First-principles data

Formula; Space group; System; Method; Remark; Result; lab value
Hf3Ta2NbC6; P3m1, No. 156; -; BLYP; -; density of states within about 0.4 eV of the Fermi level 0.259 states/eV per atom; -
LaGa2Al2; I4/mmm; Ge substituting for Al, 10% Ge; DFT (PBEsol); -; density of states within about 0.4 eV of the Fermi level 0.429 states/eV per atom; -
ThSi2-type YSi2; I41/amd; Au substituting for Si, 1 in 20; rev-vdW-DF2; -; density of states within about 0.4 eV of the Fermi level 0.408 states/eV per atom; -
Ca6InO8; Fm-3m, No. 225; neutral Kr interstitial defect (Kr_{i}), 30-atom cell; BEEF-vdW; -; density of states within about 0.4 eV of the Fermi level 0.349 states/eV per atom; -
Cr3Si-type triniobium aluminide; -; -; WC; -; density of states within about 0.4 eV of the Fermi level 1.281 states/eV per atom; -
GeSi4C2; Cm, No. 8; neutral Si vacancy (VSi) (site 7 of 8), 42-atom cell; DFT (PBEsol); -; density of states within about 0.4 eV of the Fermi level 0.211 states/eV per atom; -
BaLaSb; I4/mmm, No. 139; Sb-site Sn (SnSb), 1 in 10; DFT (PBEsol); -; density of states within about 0.4 eV of the Fermi level 1.085 states/eV per atom; -
V4GeSe8; F-43m, No. 216; Ge-site Ga (Ga_{Ge}), 1 in 4; DFT (r2SCAN); -; "density of states within about 0.4 eV of the Fermi level 0.373 states/eV per atom; spin polarisation near the Fermi level 84.03 %; largest spin moment on one atom 1.866 μB"; -
Sr8Mg4In12Al15Cd; I-4m2, No. 119; -; r2SCAN+rVV10; -; density of states within about 0.4 eV of the Fermi level 0.246 states/eV per atom; -
LuIrAl; P-62m; -; DFT (PBEsol); -; density of states within about 0.4 eV of the Fermi level 0.594 states/eV per atom; -
Hf2Ti3Nb3C4; P3m1, No. 156; -; DFT (r2SCAN); -; density of states within about 0.4 eV of the Fermi level 0.632 states/eV per atom; -
Y5Ge3; P6_3/mcm, No. 193; Ge-site Sc (ScGe), 16.7% Sc; hybrid DFT (HSE06); -; density of states within about 0.4 eV of the Fermi level 0.609 states/eV per atom; -
CeAgAs2; P4/nmm; -; BEEF-vdW; -; "density of states within about 0.4 eV of the Fermi level 1.837 states/eV per atom; spin polarisation near the Fermi level 56.08 %; largest spin moment on one atom 0.514 μB"; CeAgAs2 (orthorhombic HfCuSi2 derivative, Pbcm): ordered moment = 1 μB (powder, for Ce, neutron diffraction)
Co3AgPd2Sb6; R-3, No. 148; -; LDA (VWN); -; density of states within about 0.4 eV of the Fermi level 0.654 states/eV per atom; -
Mn23C6; Fm-3m, No. 225; -; vdW-DF-cx; doubtful; "density of states within about 0.4 eV of the Fermi level 1.141 states/eV per atom; spin polarisation near the Fermi level 6.68 %; largest spin moment on one atom 1.758 μB"; -
SrMg2InGe; I4mm, No. 107; Mg-site Au (AuMg), 1 in 10; hybrid DFT (HSE06); -; density of states within about 0.4 eV of the Fermi level 0.214 states/eV per atom; -